Computed values

LaPdGa2 (Cmmm, no. 65), under uniaxial strain of -2% in the [001] direction | GGA-PBE | density of states within about 0.2 eV of the Fermi level: 0.646 states/eV per atom | energy relative to the unstrained cell: 2.904 meV/atom | uniaxial stress, positive in tension: -1.717 GPa
C40 tantalum disilicide | GGA-PBE | lattice constant a: 4.807 Å | lattice constant c: 6.594 Å | density: 8.952 g/cm³ | mean distance to the nearest neighbour: 2.583 Å [lab value: a = 4.773, c = 6.552 Å (CrSi2 type), density = 9.14 g/cm³ (given as specific gravity)]
PbZr3O4F6 (Fm-3m, no. 225) | r²SCAN | lowest optical phonon at the zone centre (negative if imaginary): 55.70 cm⁻¹
HgZnS2 (R3m), +2% biaxial strain in the (0001) plane | HSE06@PBE | calculated band gap: 1.3 eV
Mn3SnC (Pm-3m) | GGA-PBEsol | magnetic moment: 0.6 μB/atom [lab value: saturation moment per atom = 0.42 μB (perovskite, ferromagnetic, per Mn atom)]
TiNi2AuZn2 (P4mm, no. 99), -2.4% (100) biaxial strain | GGA-PBE (remark: doubtful) | energy relative to the unstrained cell: 2.987 meV/atom
ordered PbS0.25Se0.75 (I4/mmm, no. 139) | GGA-PBEsol | volume: 28 Å³/atom
Ni3Au (R-3m, no. 166) | LDA | magnetic moment: 0.4 μB/atom [lab value: Ni0.75Au0.25 (alloy, Fm-3m): saturation moment per atom = 0.32 μB (quenched solid solution, from saturation magnetisation extrapolated to 0 K)]
In6P5As (R3, no. 146) | r²SCAN | calculated smallest direct gap: 0.759 eV
Pb3ZrPtO7 (I4mm, no. 107) | SevenNet-0 (machine-learned potential) | lowest optical phonon at the zone centre (negative if imaginary): -129.8 cm⁻¹
CdHgSeTe (R3m, no. 160) | GGA-PBEsol (remark: without LO-TO splitting) | highest zone-center phonon: 160 cm-1
Al3NPSb (P3m1, no. 156), under uniaxial strain of +3% in the [11-20] direction | GGA-PBEsol | volume: 19 Å³/atom
Ba2NbZrO6 (P4/mmm), -1.5% biaxial strain in the (100) plane | GGA-PBEsol | density of states at the Fermi level: 0.205 states/eV per atom | mean in-plane stress, positive in tension: -5.984 GPa
Ti4CN3 (C2/m) | GGA-PBEsol | formation energy: -1.7 eV/atom
SrCr2As2 (I4/mmm, no. 139) | GGA-PBE | magnetic moment: 0.0 μB/atom
SrAl2Si2 (P-3m1, no. 164), under uniaxial strain of -1% in the [0001] direction | PW91 | calculated band gap: 0.0 eV
Be3ZnS2Se2 (R3m, no. 160) | GGA-PBEsol | lattice constant a: 3.614 Å | lattice constant c: 35.71 Å | density: 3.878 g/cm³ | mean distance to the nearest neighbour: 2.165 Å
WSSe (R3m), at 2 GPa | GLLB-SC | calculated smallest direct gap: 2.127 eV [lab value: WSSe (alloy, P63/mmc): optical gap = 1.77 eV (1 layer, micro-photoluminescence peak)]
CuBiO2 (P4mm, no. 99) | GGA-PBE | volume: 15 Å³/atom
Mg2TiSnO6 (R3), -1.2% biaxial strain in the (10-10) plane | PET-MAD-S 1.6 (machine-learned potential) | energy relative to the unstrained cell: 2.893 meV/atom | mean in-plane stress, positive in tension: -3.629 GPa
ordered Si0.75Sn0.25 (P-4m2, no. 115), +1.6% (001) biaxial strain | GGA-PBE | volume: 24 Å³/atom
Cr3B4 (Immm, no. 71), +1.5% (100) biaxial strain | PET-MAD-S 1.6 (machine-learned potential) | energy relative to the unstrained cell: 6.720 meV/atom | mean in-plane stress, positive in tension: 9.192 GPa
ordered Sc0.5In0.5N (Pmn21, no. 31), under uniaxial strain of +0.8% in the [001] direction | LDA | hole mass (harmonic mean over directions): 1.050 m_e | energy relative to the unstrained cell: 0.221 meV/atom | uniaxial stress, positive in tension: 0.617 GPa
CuAl2-type Ta2Ni (I4/mcm, no. 140) | r²SCAN | density of states within about 0.2 eV of the Fermi level: 0.891 states/eV per atom